DFT results

Crystal; Space group; System; Theory; Remark; Result; measured
NbZnIn2; P4/mmm; -; HSE06; -; "elastic stiffness coefficient c13 85.62 GPa; elastic stiffness coefficient c33 160.0 GPa; elastic stiffness coefficient c44 60.96 GPa; Poisson's ratio (Voigt–Reuss–Hill average) 0.298; polycrystalline longitudinal elastic wave velocity v_l 4.520 km s⁻¹; polycrystalline transverse sound velocity 2.422 km s⁻¹"; -
AuC2N3; Cmcm; +1.2% biaxial strain in the (001) plane; HSE06+D3; -; calculated electronic band gap 3.73 eV; -
Mg₃Zn₃S₅Se; P3m1, no. 156; -; PBEsol; without LO-TO splitting; highest phonon wavenumber at q = 0 (without LO–TO splitting) 400 cm-1; -
Zn₂SnS₂Se; P3m1, no. 156; -; HSEsol; -; average electron effective mass 0.20 m₀; -
BeCdO₂; Pmn2₁, no. 31; -; RPA@r2SCAN; -; formation energy -1.99 eV atom⁻¹; -
Li2ZrSe3; C2/m; -; PET-OMAD-S (machine-learned potential); -; bulk elastic modulus 40 GPa; -
CdGa2HfO6; P-3m1; -; r2SCAN+D3(BJ); doubtful; direction-averaged hole mass m_h (harmonic mean) 2.031 m₀; -
Zr₂TaRu₆Al₃; Cmmm, no. 65; on the lattice of Zr2TaRu6In3; PBEsol; -; softest optical mode frequency at q = 0 (negative if unstable) 84.81 cm-1; -
Mn₂Pt₃; I4/mmm, no. 139; -; LDA; "not the ground state; doubtful: it relaxed to a cell whose proportions differ from the given one's by over 8%"; net magnetic moment μ 0.75 μB per atom; -
LiHfPdAl; F-43m; -; PBEsol; -; bulk elastic modulus 128 GPa; -
Mg2NiAg; Fm-3m; -; PBEsol; without LO-TO splitting; highest phonon wavenumber at q = 0 (without LO–TO splitting) 283 cm-1; -
aluminum antimonide; F4̄3m, no. 216; -2.4% biaxial strain in the (001) plane; rSCAN; -; "E_strain 9.944 meV per atom; direction-averaged in-plane stress σ_ip (positive for tension) -2.297 GPa"; -
silicon; P2₁/m, no. 11; at 6 GPa; modified Tersoff (force field); -; mean atomic volume 19.5 Å³/atom; Si (Fd-3m) at ambient pressure: volume 20.02 Å³/atom (298 K, diffraction)
Sr₂TaNbO₇; Cm, no. 8; -3% biaxial strain in the (001) plane; PBEsol; without LO-TO splitting; highest phonon wavenumber at q = 0 (without LO–TO splitting) 880 cm-1; -
Cu₂SnSb; R3̄m, no. 166; -; PBEsol; -; bulk elastic modulus 83 GPa; -
CsVAs₂; Fd3̄m, no. 227; -; LDA; -; electronic DOS in a window of about ±0.2 eV centered on the Fermi energy 0.558 states/eV per atom; -
Zr₄TiNb₃Ge₄; I4̄2m, no. 121; -; PET-MAD-S 1.6 (machine-learned potential); -; formation energy -0.77 eV atom⁻¹; -
MgRhCu₂; I4̄m2, no. 119; -; PBEsol; -; "electronic DOS in a window of about ±0.2 eV centered on the Fermi energy 0.492 states/eV per atom; avg. Fermi velocity v_F 4.871 10⁵ m/s; Hill-averaged shear modulus G_H 49.89 GPa; Hill Young's modulus E_H 134.0 GPa; elastic stiffness coefficient c11 178.6 GPa; elastic stiffness coefficient c12 122.0 GPa"; -
CaBi₂O₆; P3̄1m, no. 162; -1% biaxial strain in the (0001) plane; DSH; -; calculated electronic band gap 4.17 eV; -
A15 Nb₃Ir; -; -; LDA; -; electronic DOS in a window of about ±0.4 eV centered on the Fermi energy 0.763 states/eV per atom; -
TiV₃O₆; R3, no. 146; -; MACE-MPA-0 (machine-learned potential); without LO-TO splitting; highest phonon wavenumber at q = 0 (without LO–TO splitting) 546 cm-1; -
Mg₂CdZnS₄; R3m, no. 160; -; PBEsol; -; softest optical mode frequency at q = 0 (negative if unstable) 68.12 cm-1; -
ScTiFe₃Re; R3m, no. 160; -; r²SCAN; "not the ground state; doubtful"; net magnetic moment μ 0.91 μB per atom; -
diniobium nitride; R3̄m, no. 166; -; TPSS; -; "electronic DOS in a window of about ±0.2 eV centered on the Fermi energy 0.725 states/eV per atom; avg. Fermi velocity v_F 3.981 10⁵ m/s"; -
Cd4SeTe3; Cmmm; -; PET-MAD-S 1.6 (machine-learned potential); -; formation energy -0.46 eV atom⁻¹; -
A15 V₃Ir; Pm3̄n, no. 223; +2.4% biaxial strain in the (111) plane; PBEsol; -; mean atomic volume 13.6 Å³/atom; unstrained V3Ir (Pm-3n): volume 13.70 Å³/atom (diffraction)
HfTeSe₂S₂; P1̄, no. 2; -; SCAN; doubtful: it includes the strain energy of another functional's geometry; formation energy referenced to the C2/m phases of HfTeSe₄ and HfTeS₄ 3.295 meV per atom; -
In₄BiSb₃; P4̄3m, no. 215; +0.8% uniaxial strain along [001]; CAM-B3LYP; -; calculated electronic band gap 1.65 eV; -
BaMnWO₆; P312, no. 149; -; HSE06; -; mean atomic volume 14.4 Å³/atom; -
TaNb₂W₂V; Cmmm, no. 65; -; PET-OMAD-S (machine-learned potential); -; bulk elastic modulus 197 GPa; -
MgScB₄; Pmma, no. 51; 2 + 2 superlattice; PET-MAD-S 1.6 (machine-learned potential); -; formation energy -0.57 eV atom⁻¹; -
TiSi₃O₈; Cmmm, no. 65; -; LDA; -; mean atomic volume 8.2 Å³/atom; -